DFT results

crystal  symmetry  case  functional  remark  result  expt.
AlB₃N₄  P4̄m2  -  PBE+D3(BJ)  -  V/N 6.9 A^3/atom  -
GaBAs₂  P4̄m2  (001)-plane biaxial strain: +2.4%, cell clamped out of plane  MS2  -  strain energy 13.95 meV per atom; average in-plane stress (tensile positive) 5.023 GPa  -
GaAlPSb  P3m1  -  PBEsol  -  calculated band gap Eg 0.22 eV  -
LaRu2P2  I4/mmm  on the lattice of LaRu2Si2  PBEsol  -  bulk resistivity at room temperature 39.7 μΩ cm  unstrained LaRu2P2 (I4/mmm): resistivity = 110 μΩ cm (in the basal plane, 300 K, as recorded in the Material Properties Open Database)
Mo₃Ni  Pm3̄m  -  LDA  -  E_f 0.09 eV per atom  -
Zr₃Al  Pm3̄m  -  r2SCAN  -  bulk resistivity at room temperature 36.4 μΩ cm  resistivity = 93 μΩ cm (293 K)
wurtzite gallium(III) phosphide  -  -  CHGNet 0.3.0 (machine-learned potential)  -  V/N 20.8 A^3/atom  GaP (F-43m): volume = 20.24 Å³/atom (diffraction)
InGaN2  P3m1  -  PBEsol  -  E_f -0.25 eV per atom  -
Ag2CuIn  P-6m2  -  PBEsol  -  E_f 0.12 eV per atom  -
GaAl2BN4  I-42m  -  PBEsol  -  V/N 9.4 A^3/atom  -
Mg₄NiAg₃Sb₄  P4̄3m  -  PBEsol  -  V/N 21.3 A^3/atom  -
Al₂BAs₃  I4̄m2  -1.5% (110) biaxial strain  GW (G0W0@PBE)  -  calculated band gap Eg 1.32 eV  -
Ba₂N (dibarium nitride)  R3̄m  -  PBEsol  -  a-axis lattice constant 3.921 Å; unit-cell parameter c 22.48 Å; density ρ 4.804 g/cm3; avg. NN distance rNN 2.704 Å; shortest bond length from N to its first coordination sphere 2.704 Å; distance from N to its farthest first-shell neighbor 2.704 Å  a = 4.029, c = 22.425 Å (293 K, diffraction)
TiMo₂CN₂  P6̄m2  -  PBEsol  -  V/N 9.8 A^3/atom  -
HfPtSi  F-43m  -  AM05+SOC  -  electron effective mass 0.99 m_0  -
Sr₃CaS₄  Pm3̄m  -  PBEsol  -  hole eff. mass (directional harmonic avg.) 0.487 m_0; isotropic shear modulus μ (Hill approximation) 36.00 GPa; aggregate Young's modulus Y (VRH) 88.69 GPa; maximum zone-centre phonon frequency ω_max of the modelled cell 232.9 cm⁻¹; mixing energy relative to CaS and SrS in the Fm3̄m structure 21.09 meV per atom; Voigt-Reuss-Hill Poisson ratio ν_VRH 0.232  -
HfZr₂TiN₄  I4̄m2  -  PBEsol  without LO-TO splitting  highest phonon wavenumber at q = 0 (without LO–TO splitting) 554 cm⁻¹  -
Li₂PdO₂  Immm  -  PBE0@PBE  -  calculated Eg (direct) 4.470 eV  -
LuPd₂Sb  Fm3̄m  -  PBEsol  -  lowest zone-centre optic mode frequency (negative when imaginary) 83.81 cm⁻¹  -
TiTaW₂  Cmm2  -  PET-OMat-S (machine-learned potential)  -  E_f -0.01 eV per atom  -
Os (osmium)  P6₃/mmc  -  PBEsol  -  bulk resistivity at room temperature 6.9 μΩ cm  resistivity = 9.5 μΩ cm (hexagonal close packed, 293 K)
ZrRuSb  F-43m  -  PBEsol  -  V/N 20.5 A^3/atom  -
LuIn₃  Pm3̄m  -  r2SCAN  -  DOS within ~0.2 eV of EF 0.407 states/eV per atom; direction-averaged Drude plasma frequency 6.757 eV; product of resistivity and electron mean free path, averaged over directions 10.87 10⁻¹⁶ Ω m²  -
B2PSb  P-4m2  at 2 GPa  PET-OMat-S (machine-learned potential)  -  V/N 14.6 A^3/atom  -
AuCu₂In  P3m1  -  r2SCAN  -  lowest zone-centre optic mode frequency (negative when imaginary) 48.48 cm⁻¹  -
FeB-type lanthanum monosilicide  -  -  PET-OMAD-S (machine-learned potential)  without LO-TO splitting  highest phonon wavenumber at q = 0 (without LO–TO splitting) 313 cm⁻¹  -
stishovite (silicon dioxide)  -  under uniaxial strain of +2% in the [110] direction  RPBE  -  calculated band gap Eg 5.22 eV  unstrained SiO2 (P42/mnm): optical gap = 8.75 eV (single crystal, 290 K, optical absorption threshold)
Au₂InSn  P6̄m2  -  MACE-MPA-0 (machine-learned potential)  -  bulk modulus K 68 GPa  -
AlB2-type tantalum diboride  -  -  PBE  -  DOS within ~0.2 eV of EF 0.342 states/eV per atom; average Fermi velocity 8.579 10⁵ m/s; direction-averaged Drude plasma frequency 9.031 eV; free-carrier plasma energy in the ab plane 8.923 eV; ħω_p,c 9.245 eV; product of resistivity and electron mean free path, averaged over directions 5.805 10⁻¹⁶ Ω m²  -
SiGe  P6̄m2  +1.2% (0001) biaxial strain  GFN1-xTB (tight binding)  -  strain energy 3.284 meV per atom; average in-plane stress (tensile positive) 1.847 GPa  -
hexagonal trilithium phosphide  P6₃/mmc  -  LDA  -  electron effective mass 0.29 m_0  -
Ge2STe  R-3m  -  r2SCAN  -  V/N 22.9 A^3/atom  -